Simulation summary

Crystal & Space group & System & experiment & Method & Electron work function [eV] \\
\hline
CaAl2Si2 & P-3m1 & (0001) surface & - & PBE & 4.37 \\
KAg2 & P63/mmc & (0001) surface & - & r2SCAN & 2.28 \\
YRhGe & Pnma & (101) surface & - & r2SCAN & 2.96 \\
B2 YAg & - & (111) face & - & PBE & 3.05 \\
BaPtGe₃ (barium platinum germanide) & I4mm & (100) face & - & r2SCAN+rVV10 & 3.73 \\
Zr-Ga compound ZrGa₂ & Cmcm & (010) face & - & r2SCAN & 3.92 \\
HT-TiPtGe & Pnma & (100) face & - & r2SCAN & 3.65 \\
ReP₂ (rhenium phosphide) & C2/m & (001) face & - & r2SCAN & 5.67 \\
rock-salt InSe & Fm-3m & (331) surface & InSe (R3m): work function 4.5 eV ((001) face, XPS secondary-electron cutoff) & PBE & 4.15 \\
LaNi2P2 & I4/mmm & (103) surface, no spin & - & PBE & 3.52 \\
YIr3B2 & C2/m & (20-1) surface & - & r2SCAN & 4.25 \\
Cs-Ba-Au compound CsBa₄Au₅ & Cmcm & (010) face & - & PBE & 1.99 \\
PtGa & P213 & (100) surface & - & r2SCAN & 4.61 \\
Nb-Rh compound NbRh₃ & I4/mmm & (112) face & - & PBE & 4.80 \\
BaPtGe & P213 & (110) surface & - & PBE & 2.34 \\
Ti-Os compound Ti₂Os & I4/mmm & (105) face & - & PBE & 4.08 \\
La-Mg-Ni compound La₂MgNi₂ & P4/mbm & (310) face, no spin & - & r2SCAN & 3.02 \\
Cs-Pd-Pb compound CsPd₂Pb₃ & P6̄m2 & (0001) face & - & r2SCAN+rVV10 & 1.71 \\
Ti₂CuN (titanium copper nitride) & P6₃/mmc & (101̄2) face & - & r2SCAN & 3.47 \\
IrPtSi₃ (iridium platinum silicide) & Pnma & (210) face & - & r2SCAN & 4.84 \\
AcPt₂Si₂ (actinium platinum silicide) & C2/m & (301̄) face & - & r2SCAN & 3.68 \\
Cs-Rh-Pb-Sn compound CsRhPbSn₃ & Fmm2 & (010) face & - & PBE & 1.15 \\
Zr-Ir-Pt-Al compound Zr₂Ir₉Pt₄Al₅ & P4/mmm & (113) face & - & r2SCAN & 4.56 \\
WSi (tungsten silicide) & P4/nmm & (001) face & - & PBE & 4.17 \\